DFT results

Within HSE06+D3, CuCd2GaSe4 (space group I-42m) is found to have a calculated energy gap of 1.5 eV.

Within DFT-r2SCAN, B1 C3 Hf4 (space group No. 221) is found to have a calculated energy gap of 0.0 eV.

Within DFT-r2SCAN, Al1 Cu3 Pt4 (space group No. 139) is found to have a calculated energy gap of 0.0 eV.

Within DD-r²SCANH with spin-orbit coupling, yttrium digermanate (space group No. 96) is found to have a calculated energy gap of 7.3 eV.

Sb1 Se3 Y1 (space group No. 62) was studied in DD-RSH-CAM with spin-orbit coupling, where its calculated energy gap equals 1.4 eV.

CdAlSbTe (space group R3m) was studied in DD-r²SCANH with spin-orbit coupling, where its calculated energy gap equals 1.8 eV.

Within DFT-HSE06, Cd2SiO4 (space group Fddd) is found to have a calculated energy gap of 3.2 eV.

2H-carborundum was studied in DFT-HSE06, where its calculated energy gap equals 3.2 eV. Experimentally, it has a band gap of 3.3 eV (2H, 298 K, indirect, approximate).

LaTaO4 (space group P2/c) was studied in DFT-HSE06, where its calculated energy gap equals 5.5 eV.

Ag16PbMg7O32 (space group I-4) was studied in DFT-HSE06, where its calculated energy gap equals 0.0 eV.

Within DFT-HSE06, ScGeO3 (space group P-31m) is found to have a calculated energy gap of 4.3 eV.

Al8 B1 C16 F1 Nb24 (space group No. 187) (spin-unpolarized) was studied in DFT-r2SCAN, where its calculated energy gap equals 0.0 eV.

Within G0W0 with spin-orbit coupling, TlInS2-III (space group P63/mmc) is found to have a calculated energy gap of 1.0 eV. In experiments on TlInS2 (monoclinic layered, C2/c), the band gap is 2.23 eV (300 K, optical measurements).

Within DFT-r2SCAN, Ba4Au7SbF32 (space group P1) is found to have a calculated energy gap of 2.6 eV.

Within DFT-HSE06, Ag26 Cr1 F27 (space group No. 225) is found to have a calculated energy gap of 0.0 eV.

α-magnesium pyrovanadate was studied in DFT-HSE06, where its calculated energy gap equals 4.8 eV.

Cu4 Si1 Sr1 (space group No. 65) was studied in DFT-r2SCAN, where its calculated energy gap equals 0.0 eV.

Within DFT-HSE06, lutetium scandium oxide (space group No. 185) is found to have a calculated energy gap of 4.7 eV.

Within DFT-HSE06, F6 Hf1 Mg1 (space group No. 225) is found to have a calculated energy gap of 9.7 eV.

caesium tetratitanate (space group No. 12) (start: r²SCAN) was studied in GW (G0W0 from r²SCAN), where its calculated energy gap equals 5.3 eV.

CaPbTe2 (space group I41/amd) was studied in DFT-HSE06, where its calculated energy gap equals 1.9 eV.

Within DFT-HSE06, Ca5 O6 Zn1 (space group No. 5) is found to have a calculated energy gap of 5.0 eV.

Ge1 In2 Te1 (space group No. 122) was studied in DFT-HSE06, where its calculated energy gap equals 0.4 eV.

Pb4 Sn11 Te16 V1 (space group No. 8) was studied in r²SCAN+rVV10, where its calculated energy gap equals 0.0 eV.